Task: estimate the DFT (r2SCAN) result for Nb2Mn3Au in No. 194.
Answer: average volume per atom 14.0 Å^3/atom

Task: estimate the PET-OMAD-S (machine-learned potential) result for Cu4Zr2Te5S in Cm (+3% biaxial strain in the (001) plane).
Answer: average volume per atom 24.3 Å^3/atom

Q: What does hybrid DFT (HSE06) give for MgGa2SnN4 in No. 25?
A: The average volume per atom is 12.6 Å^3/atom.

Task: estimate the hybrid DFT (HSE06) result for Pb2SeTe in No. 166.
Answer: average volume per atom 31.8 Å^3/atom

Q: What does r2SCAN+rVV10 give for MoW3Te8 in Imm2 (+1% biaxial strain in the (010) plane)?
A: The average volume per atom is 26.2 Å^3/atom.

Q: What does DFT (PBEsol) give for WMnAs in No. 129 (remark: not the ground state)?
A: The average volume per atom is 15.2 Å^3/atom.

Q: What does r2SCAN+rVV10 give for BNH5Cl in Cmc21?
A: The average volume per atom is 9.6 Å^3/atom.
When it is measured, the volume is 10.29 Å³/atom (150 K, diffraction).

Q: What does DFT (r2SCAN) give for NbSn2 in No. 70 (at 1 GPa)?
A: The average volume per atom is 22.3 Å^3/atom.
In the lab, NbSn2 (Fddd) at ambient pressure shows a volume of 22.19 Å³/atom (diffraction).

Q: What does PET-OMat-S (machine-learned potential) give for NiGe2 in Fm-3m?
A: The average volume per atom is 15.6 Å^3/atom.

Task: estimate the optB88-vdW result for In2Al3P4Sb in Imm2.
Answer: average volume per atom 25.1 Å^3/atom

Task: estimate the PET-OMAD-S (machine-learned potential) result for AgZrNO in No. 123 (at 5 GPa).
Answer: average volume per atom 11.7 Å^3/atom

Q: What does SCAN give for NbCu3 in No. 225?
A: The average volume per atom is 13.0 Å^3/atom.

Task: estimate the PET-OMat-S (machine-learned potential) result for HfV2In in No. 123 (remark: not the ground state).
Answer: average volume per atom 17.4 Å^3/atom

Q: What does rVV10 give for CH7N7O4 in No. 7 (remark: doubtful: the cell isn't fully relaxed)?
A: The average volume per atom is 9.0 Å^3/atom.
Experiment gives it a volume of 9.59 Å³/atom (293 K, diffraction).

Task: estimate the DFT (r2SCAN) result for Ta2NbN3 in No. 174 (+1.5% biaxial strain in the (0001) plane).
Answer: average volume per atom 11.7 Å^3/atom

Task: estimate the GAM result for Mg3CdHgSeTe4 in Cm.
Answer: average volume per atom 35.4 Å^3/atom

Q: What does DFT (PBEsol) give for Mn6C2O in No. 65?
A: The average volume per atom is 9.9 Å^3/atom.

Q: What does BEEF-vdW give for Pb2CdSnTe4 in No. 166?
A: The average volume per atom is 34.1 Å^3/atom.

Q: What does DFT (PBEsol) give for Cs2CrClBr5 in No. 107 (-1.2% biaxial strain in the (001) plane)?
A: The average volume per atom is 31.2 Å^3/atom.

Task: estimate the PET-MAD-S 1.6 (machine-learned potential) result for Ti3InO in No. 63 (at 6 GPa).
Answer: average volume per atom 14.2 Å^3/atom

Task: estimate the DFT (r2SCAN) result for CaYCu2Sn2 in No. 164.
Answer: average volume per atom 22.5 Å^3/atom

Task: estimate the PET-MAD-S 1.6 (machine-learned potential) result for Ru2B3 in P63/mmc (at 10 GPa).
Answer: average volume per atom 9.1 Å^3/atom
As measured, Ru2B3 (P63/mmc) at ambient pressure has a volume of 9.36 Å³/atom (diffraction).

Q: What does DFT (PBEsol) give for InAl5P6 in No. 21 (-2.25% biaxial strain in the (001) plane)?
A: The average volume per atom is 20.7 Å^3/atom.

Q: What does DFT (PBEsol) give for YPd6Sb in P4/mmm (+1.2% uniaxial strain along [001])?
A: The average volume per atom is 16.3 Å^3/atom.